DFT results

SrZnSn (P6$_{3}$/mmc, No. 194), Al-for-Zn substitution, 1-in-8 replacement by r2SCAN meta-GGA → a 4.588 angstrom, c 9.363 angstrom, mean distance between the dopant and its 3 nearest neighbours 2.680 angstrom, change in cell volume per atom 0.809 %
KMgTlSiTe$_{4}$ (I222, No. 23) by r2SCAN meta-GGA → a 7.085 angstrom, b-axis lattice constant 8.554 angstrom, c 8.638 angstrom
InSbTe$_{2}$ (R$\bar{3}$m, No. 166), Bi-for-Te substitution, with 12.5% bismuth by r2SCAN meta-GGA → a 4.455 angstrom, c 22.18 angstrom, mean distance between the dopant and its 6 nearest neighbours 3.166 angstrom, change in cell volume per atom -1.008 %
YFeC (P42/mmc), La substituting for Y, 1 in 8 by r2SCAN meta-GGA → a 3.691 angstrom, c 7.072 angstrom, mean distance between the dopant and its 4 nearest neighbours 2.622 angstrom, change in cell volume per atom 2.149 %
Pb$_{6}$S$_{5}$Te (P2/m, No. 10) by HSE06 hybrid DFT → a 7.419 angstrom, b-axis lattice constant 4.286 angstrom, c 10.51 angstrom, volumetric mass density 7.609 g/cm3, mean nearest-neighbour distance 2.995 angstrom, angle between the a and c axes of the conventional cell 90.07 deg
NbMn$_{4}$In (F$\bar{4}$3m, No. 216), Hg-for-In substitution, 1-in-4 replacement by DFT (PBEsol) → a 6.780 angstrom, mean distance between the dopant and its 16 nearest neighbours 2.838 angstrom, change in cell volume per atom -0.120 %
BiTaO4 (P-1), Na substituting for Ta (site 1 of 2), 1 in 4 by r2SCAN meta-GGA → a 5.325 angstrom, b-axis lattice constant 7.989 angstrom, c 7.604 angstrom, mean distance between the dopant and its 6 nearest neighbours 2.320 angstrom, change in cell volume per atom -2.079 %
TiV5Sn2 (P-4m2), Hf substituting for Ti, 1 in 4 by r2SCAN meta-GGA → a 5.045 angstrom, c 4.911 angstrom, mean distance between the dopant and its 2 nearest neighbours 2.557 angstrom, change in cell volume per atom 1.077 %
MgCd4Se5, (010) film, about 9 Å thick ({110} on the underlying cubic axes) by DFT (PBEsol) → a 10.48 angstrom, b-axis lattice constant 14.19 angstrom, mean nearest-neighbour distance 2.567 angstrom, height difference Δz between the highest and lowest atoms 6.870 angstrom
Cr2CoGe (F-43m), Sn substituting for Ge, 1 in 8 by DFT (PBEsol) (remark: doubtful) → a 5.733 angstrom, mean distance between the dopant and its 8 nearest neighbours 2.553 angstrom, change in cell volume per atom 2.047 %
rock salt YbAs, La-for-Yb substitution, 1-in-16 replacement by r2SCAN meta-GGA (remark: doubtful) → a 5.807 angstrom, mean distance between the dopant and its 6 nearest neighbours 2.984 angstrom
gamma-MoC (P-6m2), Al substituting for Mo, 1 in 18 by r2SCAN meta-GGA → a 2.916 angstrom, c 2.809 angstrom, mean distance between the dopant and its 6 nearest neighbours 2.242 angstrom, change in cell volume per atom -0.019 %
In2Al2NP3 (P3m1) by r2SCAN meta-GGA → a 3.857 angstrom, c 12.71 angstrom
CdI2-type NiO$_{2}$, Ge-for-O substitution, 1-in-18 replacement by HSE06+D3 → a 2.794 angstrom, c 4.370 angstrom, mean distance between the dopant and its 3 nearest neighbours 1.851 angstrom, change in cell volume per atom -1.623 %
Cd$_{2}$OSe (Pnma, No. 62) by r2SCAN meta-GGA → a 6.101 angstrom, b-axis lattice constant 3.807 angstrom, c 14.00 angstrom, volumetric mass density 6.532 g/cm3, mean nearest-neighbour distance 2.304 angstrom, shortest interatomic contact 2.146 angstrom
Pt$_{2}$Te$_{3}$ (R$\bar{3}$m, No. 166), S-for-Te substitution (site 1 of 3), with 16.7% sulfur by r2SCAN meta-GGA → a 3.945 angstrom, c 54.15 angstrom, mean distance between the dopant and its 3 nearest neighbours 2.550 angstrom, change in cell volume per atom -2.423 %
cubic pyrochlore Ca$_{2}$Nb$_{2}$O$_{7}$, Ag-for-Ca substitution, 1-in-8 replacement by r2SCAN meta-GGA → a 10.43 angstrom, mean distance between the dopant and its 2 nearest neighbours 2.105 angstrom, change in cell volume per atom -0.118 %
Zr$_{6}$RuBi$_{2}$ (P31m, No. 157) by r2SCAN meta-GGA → a 7.985 angstrom, c 3.679 angstrom
Ti2W3C2N3 (P3m1), O substituting for C (next to 6 W), 1 in 8 by r2SCAN meta-GGA → a 2.902 angstrom, c 14.05 angstrom, mean distance between the dopant and its 6 nearest neighbours 2.233 angstrom, change in cell volume per atom 0.156 %
ZrPdAg (P4/nmm, No. 129), Sc-for-Zr substitution, 1-in-8 replacement by r2SCAN meta-GGA → a 3.408 angstrom, c 9.407 angstrom, mean distance between the dopant and its 14 nearest neighbours 3.121 angstrom, change in cell volume per atom -0.150 %
tetragonal WO$_{3}$ (P4/nmm, No. 129) by r2SCAN meta-GGA → a 5.301 angstrom, c 3.969 angstrom [experiment: a = 5.303, c = 3.935 Å (diffraction)]
Ge9C (R3m), Si substituting for Ge (site 8 of 9), 1 in 36 by r2SCAN meta-GGA → a 3.879 angstrom, c 47.48 angstrom, mean shortest interatomic distance from the doping site 1.886 angstrom, change in cell volume per atom -0.445 %
CdZn$_{5}$S$_{2}$Se$_{4}$ (P1, No. 1), N-for-Se substitution (site 2 of 4), 1-in-8 replacement by DFT (PBEsol) → a 3.870 angstrom, b-axis lattice constant 6.802 angstrom, c 10.33 angstrom, mean distance between the dopant and its 4 nearest neighbours 1.965 angstrom, change in cell volume per atom -5.642 %
Hf$_{2}$Zr$_{2}$S$_{7}$Te (Pm, No. 6), Ta-for-Zr substitution (next to 4 S and 2 Te), 1-in-4 replacement by r2SCAN+D3(BJ) → a 6.316 angstrom, b-axis lattice constant 3.640 angstrom, c 12.14 angstrom, mean distance between the dopant and its 6 nearest neighbours 2.588 angstrom, change in cell volume per atom -2.335 %
CdHg$_{2}$ZnTe$_{4}$ (P$\bar{4}$m2, No. 115), Sb-for-Cd substitution, 1-in-4 replacement by r2SCAN meta-GGA → a 4.565 angstrom, c 13.18 angstrom, mean distance between the dopant and its 4 nearest neighbours 2.996 angstrom, change in cell volume per atom 2.217 %
LaZrTe3 (C2/m) by r2SCAN meta-GGA → a 15.81 angstrom, b-axis lattice constant 4.188 angstrom, c 11.69 angstrom, volumetric mass density 6.429 g/cm3, mean nearest-neighbour distance 2.980 angstrom, angle between the a and c axes of the conventional cell 125.1 deg
LaPt$_{3}$Sn (P2, No. 3), Bi-for-Sn substitution, 1-in-6 replacement by r2SCAN meta-GGA → a 4.178 angstrom, b-axis lattice constant 6.177 angstrom, c 4.185 angstrom, mean distance between the dopant and its 5 nearest neighbours 2.723 angstrom, change in cell volume per atom 0.707 %
SnSiGe$_{2}$ (P3m1, No. 156), As-for-Ge substitution (site 2 of 8), 1-in-24 replacement by r2SCAN meta-GGA → a 4.114 angstrom, c 27.28 angstrom, mean distance between the dopant and its 4 nearest neighbours 2.653 angstrom, change in cell volume per atom 0.372 %
Ta2Nb2MoSe10 (Cm), Bi substituting for Se (site 8 of 10), 1 in 30 by r2SCAN+D3(BJ) → a 5.907 angstrom, b-axis lattice constant 3.411 angstrom, c 32.39 angstrom, mean distance between the dopant and its 3 nearest neighbours 3.097 angstrom, change in cell volume per atom 0.057 %
NaAuO$_{2}$ (P2$_{1}$/m, No. 11), K-for-Na substitution, 1-in-8 replacement by DFT (PBEsol) → a 3.717 angstrom, b-axis lattice constant 5.899 angstrom, c 5.944 angstrom, mean distance between the dopant and its 6 nearest neighbours 2.657 angstrom, change in cell volume per atom 4.146 %
B2 CoFe (Pm$\bar{3}$m, No. 221), Cu-for-Fe substitution, 1-in-16 replacement by r2SCAN meta-GGA → a 2.833 angstrom, mean distance between the dopant and its 8 nearest neighbours 2.496 angstrom, change in cell volume per atom -0.570 %
orthorhombic SrCuO$_{2}$, F-for-O substitution (3-fold site), 1-in-16 replacement by r2SCAN meta-GGA → a 3.581 angstrom, b-axis lattice constant 16.15 angstrom, c 3.978 angstrom, mean distance between the dopant and its 3 nearest neighbours 2.057 angstrom, change in cell volume per atom 0.908 %